Task: estimate the PBEsol result for monoclinic CaLa₃Cd₄Si₄ [No. 12] (remark: doubtful: the cell and its end members may not have kept one structure).
Answer: ΔH_mix relative to LaCdSi (P63/mmc) and CaCdSi (P63/mmc) 8.130 meV atom⁻¹

Q: What does LDA give for hexagonal BiSeCl [No. 186]?
A: The calculated lowest direct band-gap energy E_dir is 1.293 eV.

Q: What does r2SCAN+D3(BJ)-ATM give for Zn4Sn3GeN8 [P1] (at 5 GPa)?
A: The atomic volume is 12.5 Å^3/atom.

Q: What does PBEsol give for rhombohedral Cd₂Al₂O₅ [No. 160]?
A: The C33 is 327.0 GPa, the C44 is 24.67 GPa, the Poisson's ratio νH in the Hill approximation is 0.396, the longitudinal sound velocity vl (polycrystalline) is 5.932 km/s, the vt (polycrystal) is 2.466 km/s and the ΘD (elastic) is 366.2 K.

Q: What does r2SCAN give for YNi2Si2 [I4/mmm]?
A: The E_f is -0.88 eV per atom.

Task: estimate the PBEsol result for monoclinic Hg₃In₃As₂PSe₃ [No. 8] (biaxially strained by +3% in the (010) plane).
Answer: strain energy 14.74 meV atom⁻¹ and direction-averaged in-plane stress σip (positive for tension) 2.798 GPa

Q: What does r2SCAN give for tetragonal NbRh₂Hg [No. 139] (biaxially strained by +1% in the (001) plane)?
A: The minimum optical phonon frequency ω_min at the Γ point (imaginary modes negative) is 94.75 cm-1.

Q: What does PBEsol give for trigonal CsHgInI₆ [No. 149]?
A: The E_f is -0.83 eV per atom.

Q: What does PBEsol give for TiSiO4 [Pnc2] (remark: without LO-TO splitting)?
A: The highest Γ-point phonon frequency is 853 cm-1.

Task: estimate the HSE06 result for monoclinic NiSc₂S₄ [No. 12] (remark: not the ground state).
Answer: calculated band-gap energy 2.24 eV

Q: What does PBEsol give for cubic LuAgZn₂ [No. 225]?
A: The Poisson's ratio νH in the Hill approximation is 0.348, the longitudinal sound velocity vl (polycrystalline) is 3.657 km/s, the vt (polycrystal) is 1.767 km/s and the ΘD (elastic) is 230.0 K.

Task: estimate the HSE06+D3 result for orthorhombic S [No. 63].
Answer: calculated lowest direct band-gap energy E_dir 2.054 eV

Measurements on PbMoO4 (I41/a) at ambient pressure find a highest zone-centre phonon of 866 cm⁻¹ (powder, Raman).
Q: What does PBEsol give for scheelite-type PbMoO₄ (pressure: 3 GPa) (remark: without LO-TO splitting)?
A: The highest Γ-point phonon frequency is 873 cm-1.

Q: What does r2SCAN give for rhombohedral Hf₂V₃Co [No. 166]?
A: The E_f is -0.16 eV per atom.

Q: What does rigid-ion Morse (force field) give for rutile SnO2 [P42/mnm] (+1.5% biaxial strain in the (100) plane, other dimensions held)?
A: The strain energy is 7.993 meV atom⁻¹ and the direction-averaged in-plane stress σip (positive for tension) is 6.895 GPa.

Task: estimate the r2SCAN result for tetragonal In₄GaAs₅ [No. 82].
Answer: density ρ 5.509 g cm⁻³, average nearest-neighbor distance ⟨dNN⟩ 2.552 Å, unit-cell edge length a 9.511 Å, length of lattice vector c 6.021 Å and ⟨dNN⟩ (As site, 4-fold coordination) 2.608 Å